| Crystal | Symmetry | System | observed | Method | Remark | Volume [Å³/atom] |
|---|---|---|---|---|---|---|
| rhombohedral AgSn2Sb | R3m | - | - | PET-OMAD-S (machine-learned potential) | - | 26 |
| tetragonal Ta2NbRu | P4/mmm | -2.25% (100) biaxial strain | - | OFR2 | - | 16 |
| tetragonal Nb4Rh4Ga2BiSb | I-4 | - | - | GGA-PBEsol | - | 19 |
| trigonal MnTe2 | P-3m1 | - | MnTe2 (Pa-3): volume = 27.89 Å³/atom (diffraction) | LDA | doubtful | 22 |
| monoclinic Bi2Te5 | C2/m | - | - | LDA | - | 33 |
| monoclinic HgSn3S2Te2 | Cm | - | - | PET-OMat-S (machine-learned potential) | - | 32 |
| monoclinic LiHgBr3 | C2/m | -0.5% (001) biaxial strain | - | rVV10 | - | 29 |
| tetragonal NiAu | P4/nmm | at 8 GPa | - | r²SCAN | - | 13 |
| trigonal Te4AsP3Cl4 | P3m1 | - | - | PBEsol+D3 | doubtful: it relaxed to a cell whose proportions differ from the given one's by over 8% | 25 |
| rhombohedral CsOsF6 | R-3 | uniaxial [1-100] strain of -3% | - | LDA | - | 15 |
| orthorhombic Ag2O3 | Fdd2 | - | volume = 12.36 Å³/atom (diffraction) | PET-OMAD-S (machine-learned potential) | - | 12 |
| trigonal SrBeSbH | P3m1 | - | - | PET-OMAD-S (machine-learned potential) | - | 18 |